First-principles data

NiAs-type PdTe, +1.5% biaxial strain parallel to (0001) by RPBE -> density of states within about 0.2 eV of the Fermi level 0.500 states/eV per atom, mean Fermi velocity 6.052 10⁵ m/s
CaF2-type CoSi2, uniaxial strain ∥ [001]: -2% by DFT-PBEsol -> resistivity from phonons at 300 K (in the basal plane) 8.887 μΩ cm, resistivity from phonons at 300 K (along c) 9.417 μΩ cm, electron-phonon coupling constant λ 0.378, electrons' mean free path at 300 K 10.82 nm; vs experimental value: unstrained CoSi2 (Fm-3m): resistivity 15 μΩ cm (single crystal, 298 K, high residual resistivity from defects); unstrained CoSi2 (fluorite, Fm-3m): resistivity 15 μΩ cm (298 K, approximate)
zincblende InP, uniaxial strain ∥ [110]: -2.4% by DFT-PBEsol -> mean electron effective mass 0.05 m_e; vs experimental value: unstrained InP (F-43m): electron mass 0.077 m_e (conductivity)
fcc Al, +1% [110] uniaxial strain, lateral dimensions fixed by RPBE -> density of states within about 0.2 eV of the Fermi level 0.396 states/eV per atom, mean Fermi velocity 14.93 10⁵ m/s, Drude plasma energy (mean over directions) 12.38 eV, resistivity times mean free path, ρλ (mean over directions) 5.068 10⁻¹⁶ Ω m², energy relative to the unstrained cell 0.838 meV/atom, uniaxial stress, positive in tension 1.436 GPa; vs experimental value: unstrained Al (Fm-3m): plasma energy 12.5 eV (298 K, intraband Drude strength, optical), product of resistivity and mean free path 7.6 10⁻¹⁶ Ω m² (single crystal, by Fuchs' model, residual resistivity against thickness)
L12 Cu3Al in Pm-3m by DFT (LDA) -> volume 11.6 Å³/atom
tetragonal TiSe2 in I41/amd by GFN1-xTB (tight binding) (remark: doubtful: it relaxed to a cell whose proportions differ from the given one's by over 8%) -> volume 22.9 Å³/atom; vs experimental value: TiSe2 (P-3m1): volume 21.60 Å³/atom (diffraction)
BaBr2 in Pnma, on the lattice of BaCl2 by DFT-PBEsol (remark: doubtful) -> hole mass (harmonic mean over directions) 0.827 m_e
tetragonal Ge3Si in P-4m2 by DFT-PBEsol -> shear modulus (Hill average) 53.31 GPa, Young's modulus (Hill average) 129.1 GPa, elastic constant C11 153.2 GPa, elastic constant C12 21.97 GPa, elastic constant C13 48.19 GPa
tetragonal AlAgRuNb in I-4m2 by DFT-PBEsol (remark: without LO-TO splitting) -> highest zone-center phonon frequency 302 cm-1
trigonal AlBAs2 in P3m1 by DFT-PBE -> volume 18.7 Å³/atom
NaCl-type YS by DFT-PBEsol -> volume 20.3 Å³/atom; vs experimental value: volume 20.65 Å³/atom (diffraction)
cubic SrF2, -2.4% biaxial strain parallel to (001) by DFT-PBEsol (remark: without LO-TO splitting) -> highest zone-center phonon frequency 308 cm-1; vs experimental value: unstrained SrF2 (fluorite, Fm-3m): highest zone-centre phonon 383 cm⁻¹ (300 K)
B2PN in Pmc21 by DFT-PBEsol -> mean lattice thermal conductivity at 300 K 148.9 W/(m K), mean lattice thermal conductivity at 300 K with a single isotope of each element 158.9 W/(m K)
cubic Nb2WTa in Fm-3m by DFT-PBEsol -> lowest optical phonon at the zone centre (negative if imaginary) 146.4 cm⁻¹, electron-phonon coupling constant λ 0.633, electrons' mean free path at 300 K 5.953 nm
TiBr2 in Fm-3m by HSE06+D3(BJ) -> net magnetic moment 0.67 μB/atom
tetragonal TiPbS3 in P4mm by DFT-PBEsol -> volume 22.9 Å³/atom
trigonal AlYScN3 in P3m1 by PET-MAD-S 1.6 (machine-learned potential) -> bulk modulus 189 GPa
trigonal ZnMgSe2 in P3m1 by PET-OMat-S (machine-learned potential) -> lowest optical phonon at the zone centre (negative if imaginary) 53.24 cm⁻¹, mean lattice thermal conductivity at 300 K 11.15 W/(m K), lattice thermal conductivity across the c axis at 300 K 11.58 W/(m K), lattice thermal conductivity along the c axis at 300 K 10.28 W/(m K), mean lattice thermal conductivity at 300 K with a single isotope of each element 11.80 W/(m K)
tetragonal ZrGeSb in P4/nmm, same cell size and shape as TiGeSb by DFT-PBEsol -> resistivity from phonons at 300 K (in the basal plane) 9.710 μΩ cm, resistivity from phonons at 300 K (along c) 41.96 μΩ cm, electron-phonon coupling constant λ 0.243, electrons' mean free path at 300 K 14.06 nm
tetragonal AlCu2Ti in P4mm by EAM (force field) (remark: doubtful: it relaxed to a cell whose proportions differ from the given one's by over 8%) -> elastic constant C11 61.11 GPa, elastic constant C12 80.42 GPa, elastic constant C13 72.93 GPa, elastic constant C33 99.48 GPa, elastic constant C44 47.49 GPa
Heusler SnNi2Mg by DFT (LDA) -> bulk modulus 143 GPa
cubic Sn3Mg8Si in Pm-3m by DFT-r2SCAN (remark: doubtful: it includes the strain energy of another functional's geometry) -> formation energy -0.22 eV/atom
B2AsSb in R3m, +1.5% uniaxial strain along [0001] by PBE+D3 -> mean electron effective mass 0.30 m_e
TiNbN2 in P-6m2 by DFT-PBE -> density of states within about 0.2 eV of the Fermi level 0.641 states/eV per atom, mean Fermi velocity 2.344 10⁵ m/s
wurtzite ZnO, under 2 GPa pressure by PET-MAD-S 1.6 (machine-learned potential) -> volume 11.6 Å³/atom; vs experimental value: ZnO (P63mc) at ambient pressure: volume 11.90 Å³/atom (298 K, diffraction)
HfNiGe in F-43m by DFT-PBEsol -> bulk modulus 160 GPa
cubic ZnTe in F-43m, under 1 GPa pressure by PBE+U -> hole mass (harmonic mean over directions) 0.211 m_e; vs experimental value: ZnTe (zinc blende, F-43m) at ambient pressure: hole mass 0.6 m_e (single value)
A15 AuTa3 in Pm-3n by DFT-r2SCAN -> volume 17.7 Å³/atom; vs experimental value: volume 17.78 Å³/atom (diffraction)
trigonal TaSi2C3 in P3m1 by DFT-PBEsol -> lowest optical phonon at the zone centre (negative if imaginary) 83.66 cm⁻¹
tetragonal AlCuNi in I4mm by PW91 -> computed band gap 0.00 eV
TiAgCuAl in P4mm by DFT-PBEsol -> resistivity times mean free path, ρλ (mean over directions) 9.574 10⁻¹⁶ Ω m², resistivity times mean free path, ρλ (in the basal plane) 9.005 10⁻¹⁶ Ω m², resistivity times mean free path, ρλ (along c) 10.96 10⁻¹⁶ Ω m², Poisson's ratio (Hill average) 0.322, longitudinal speed of sound in a polycrystal 5.369 km/s, transverse speed of sound in a polycrystal 2.753 km/s
α-Pt2Si, (001) in-plane biaxial strain of +3%, no out-of-plane cell relaxation by DFT-PBEsol -> lowest optical phonon at the zone centre (negative if imaginary) 126.3 cm⁻¹, resistivity from phonons at 300 K (in the basal plane) 6.313 μΩ cm, resistivity from phonons at 300 K (along c) 5.126 μΩ cm, electron-phonon coupling constant λ 0.326, electrons' mean free path at 300 K 28.14 nm; vs experimental value: Pt2Si (I4/mmm): resistivity 35.2 μΩ cm (film, 295 K, four-point probe)